Task: estimate the PET-OMAD-S (machine-learned potential) result for lithium gallium diselenide (LiGaSe2) (space group R3m) (under +2.4% shear between [1-100] and [0001]) (remark: without LO-TO splitting).
Answer: top zone-centre optical mode 434 cm-1

Task: estimate the r2SCAN result for C5 Si3 Ti2 (space group P3m1).
Answer: formation energy per atom -0.26 eV per atom

When CdS (F-43m) is measured, the highest zone-centre phonon is 246 cm⁻¹ (film, 4.1 nm, 100 K, in situ resonant Raman).
Q: What does Stillinger-Weber (force field) give for hawleyite (cadmium monosulfide) (uniaxially strained by +2% along [111]) (remark: without LO-TO splitting)?
A: The top zone-centre optical mode is 379 cm-1.

Measurements on YbO (Fm-3m) find a volume of 14.35 Å³/atom (diffraction).
Q: What does PBE+SOC give for rock-salt ytterbium(II) oxide?
A: The mean atomic volume is 13.9 Å3/atom.

In experiments on unstrained TiO2 (P42/mnm), the volume is 10.41 Å³/atom (diffraction).
Task: estimate the MACE-MPA-0 (machine-learned potential) result for TiO2 (space group Pnma) (-1.5% biaxial strain in the (001) plane) (remark: doubtful).
Answer: mean atomic volume 17.2 Å3/atom

Task: estimate the MACE-MPA-0 (machine-learned potential) result for Ag3 Ni3 Sn2 (space group P4mm) (under +3% shear between [110] and [001]).
Answer: E_strained − E_unstrained 1.346 meV atom⁻¹ and shear stress component 0.881 GPa

Q: What does PBE0 give for ScGa2BP4 (space group Pm) (at 4 GPa)?
A: The calculated VBM–CBM gap is 2.08 eV.

Task: estimate the r2SCAN result for C2 Hf1 Ta2 V1 (space group Amm2) (at p = 6 GPa).
Answer: calculated density 12.90 g/cm^3, avg. NN distance rNN 2.114 Å and average nearest-neighbor distance at the 12-coordinate C site 2.639 Å

Q: What does LDA give for Fe2 Pb1 (space group P63/mmc)?
A: The net magnetization is 1.47 μB per atom.

Q: What does r²SCAN+D3(BJ) give for Hf1 S4 Sn1 (space group P3m1) (under +2.25% shear between [1-100] and [11-20])?
A: The electron effective mass m* is 0.56 m₀.

Q: What does PBE give for C1 Cr1 N1 Nb1 (space group P3m1) (biaxial ε∥ = +2%, (11-20) plane)?
A: The mean atomic volume is 10.0 Å3/atom.

In experiments on Nb (Im-3m), the volume is 18.56 Å³/atom (diffraction).
Task: estimate the PBE result for Nb (space group Im-3m).
Answer: mean atomic volume 18.1 Å3/atom

Q: What does optB88-vdW give for cubic perovskite lead(II) titanate?
A: The calculated direct band gap is 1.730 eV.

Q: What does MACE-MPA-0 (machine-learned potential) give for Cu1 Zn4 (space group C2/m) (uniaxially strained by +2% along [100])?
A: The E_strained − E_unstrained is 1.484 meV atom⁻¹ and the axial stress under uniaxial loading (tensile positive) is 1.716 GPa.

Task: estimate the PBEsol result for Mo6 W1 (space group R-3) (biaxial ε∥ = -3%, (0001) plane).
Answer: mean atomic volume 15.0 Å3/atom

Q: What does PBEsol give for cuprous tetrachloroaluminate (CuAlCl4) (space group Cmmm) (at p = 6 GPa)?
A: The a is 7.628 Å, the b is 8.170 Å, the length of lattice vector c is 3.433 Å, the calculated density is 3.606 g/cm^3, the avg. NN distance rNN is 2.285 Å and the average nearest-neighbor distance at the 6-coordinate Al site is 2.301 Å.